Calculated properties

When CdZnSSe (#156) is calculated with DFT (PBE), the elastic stiffness c33 is 106.7 GPa, the elastic stiffness c44 is 17.70 GPa, the ν_VRH is 0.330, the polycrystalline longitudinal elastic wave velocity v_l is 4.039 km/s, the v_t (polycrystal) is 2.034 km/s and the Debye temperature from elastic wave velocities is 233.1 K.

We ran DFT (PBEsol) on CoNiGeSi (#6) (+1% [001] uniaxial strain) and found that its distance from germanium to the furthest atom in its first coordination sphere is 2.625 Å and its mean strain normal to the load axis is -0.394 %.

When SnSi5C3Ge3 (P3m1) (+0.5% uniaxial strain along [0001]) is calculated with GFN1-xTB (tight binding), the V/N is 17.2 Å^3/atom.

When Co3PtSi4 (#146) ([0001]–[1-100] shear strain: +3.6%) is calculated with MACE-MPA-0 (machine-learned potential), the strain energy is 3.556 meV per atom and the shear stress is 2.721 GPa.

We ran PBE0 on cubic perovskite strontium stannate (under 4 GPa pressure) and found that its computed bandgap is 3.73 eV. In experiments on SrSnO3 (Pnma) at ambient pressure, the band gap is 4.0 eV (approximate value).

When Hf2Zr3TaN6 (#156) ((0001) in-plane biaxial strain of -1.5%) is calculated with AM05, the computed bandgap is 0.00 eV.

When rhombohedral cesium germanium chloride ((0001) in-plane biaxial strain of -0.75%) is calculated with DFT (PBE) (remark: doubtful), the ⟨ε_∞⟩ is 3.753 and the long-wavelength refractive index n_∞ averaged over polarisation directions is 1.937.

When Ge2SSe (#26) ((001) in-plane biaxial strain of -1.5%) is calculated with PBE0@PBE, the computed bandgap is 1.67 eV. In the lab, unstrained Ge2SSe (alloy, Pnma) shows a band gap of 1.38 eV (polarised absorption and photoreflectance).

When MgZn4S5 (#160) ((0001) in-plane biaxial strain of +2%) is calculated with DFT (PBE), the m_e* is 0.18 mₑ.

When CsCl-type TiCo is calculated with WC, the magnetic moment per atom is 0.40 Bohr magnetons per atom.

We ran DFT (PBEsol) on Cd3Mg4O7 (#44) (-0.5% [010] uniaxial strain) and found that its m_e* is 0.24 mₑ.

We ran PET-MAD-S 1.6 (machine-learned potential) on Mo2WO9 (#164) and found that its V/N is 13.6 Å^3/atom.

When Mn2AgZn (P4/mmm) is calculated with DFT (PBE), the magnetic moment per atom is 0.00 Bohr magnetons per atom.

We ran rVV10 on BaAlSiH (#156) and found that its compression modulus is 50 GPa.

We ran DFT-LDA on Y2InGaO6 (#187) ([11-20]–[0001] shear strain: +3.6%) and found that its m_e* is 0.36 mₑ.

When sapphire (alumina) (-3.6% equibiaxial strain in (0001), other strain components zero) is calculated with DFT (PBEsol), the m_h* (harmonic average over directions) is 1.177 mₑ.

When Nb4CN3 (Pm-3m) is calculated with AM05, the computed bandgap is 0.00 eV.

When AgTlS (#62) is calculated with DFT (r2SCAN), the ρ_calc is 7.838 g/cm3, the mean NN distance is 2.723 Å, the lattice constant a is 9.211 Å, the b-axis length is 4.400 Å, the unit cell dimension c is 7.199 Å and the average distance from the S site to its 4 nearest neighbors is 2.671 Å.

When WCrGe2Si2 (#38) ((100) in-plane biaxial strain of +2%) is calculated with DFT (r2SCAN), the V/N is 14.0 Å^3/atom.

We ran DFT (r2SCAN) on Nb3CrN4 (#44) (under 3 GPa pressure) and found that its V/N is 10.1 Å^3/atom.

When CsTlCl3 (cesium thallium trichloride) (#221) is calculated with DFT (r2SCAN), the average DOS within approximately ±0.2 eV of the Fermi level is 0.202 states/eV per atom.

We ran DFT (PBEsol) on Ga3Al2P3Sb2 (R3m) (remark: doubtful) and found that its average DOS within approximately ±0.2 eV of the Fermi level is 0.030 states/eV per atom.

We ran SevenNet-l3i5 (machine-learned potential) on Cs2ReCl6 (cesium hexachlororhenate) (#225) and found that its Voigt–Reuss–Hill shear modulus is 3.31 GPa, its Young's modulus (Voigt–Reuss–Hill average) is 8.80 GPa, its elastic stiffness c11 is 11.67 GPa, its elastic stiffness c12 is 7.04 GPa, its elastic stiffness c44 is 4.21 GPa and its ν_VRH is 0.329.

When GaAl2B3N6 (#8) is calculated with SevenNet-l3i5+D3(BJ) (machine-learned potential), the Voigt–Reuss–Hill shear modulus is 83.10 GPa, the Young's modulus (Voigt–Reuss–Hill average) is 213.0 GPa, the ν_VRH is 0.281, the polycrystalline longitudinal elastic wave velocity v_l is 8.504 km/s, the v_t (polycrystal) is 4.689 km/s and the Debye temperature from elastic wave velocities is 753.8 K.

We ran SevenNet-0 (machine-learned potential) on Sr2BiNbO6 (#123) (remark: without LO-TO splitting) and found that its highest-frequency Γ mode without LO–TO splitting is 699 1/cm.

When InN (P63/mmc) is calculated with DFT (PBE), the ρ_calc is 7.939 g/cm3, the mean NN distance is 2.381 Å, the lattice constant a is 3.301 Å, the unit cell dimension c is 5.712 Å and the minimum distance from In to any other atom is 2.381 Å. In the lab, InN (P63mc) shows a density of 6.88 g/cm³.

When AuNi3In4 (#156) (with the lattice vectors of AuPd3In4) is calculated with DFT (PBEsol), the mean NN distance is 2.655 Å and the average distance from the Ni site to its 6 nearest neighbors is 2.594 Å.

When HfZr2GeO8 (#115) is calculated with DFT (r2SCAN), the m_e* is 0.38 mₑ.

When MgHgS2 (#115) is calculated with DFT (r2SCAN), the E_form is -0.92 eV atom⁻¹.

When BaAl2HfO6 (#123) is calculated with DFT (PBEsol) (remark: doubtful), the m_h* (harmonic average over directions) is 2.173 mₑ.

We ran HSEsol on HfZrTi2O8 (#12) and found that its computed bandgap is 3.70 eV.

When 4H-zinc sulfide ((0001) in-plane biaxial strain of +1.5%) is calculated with r²SCANh, the computed bandgap is 3.39 eV. As measured, unstrained ZnS (4H, P63mc) has a band gap of 3.85 eV.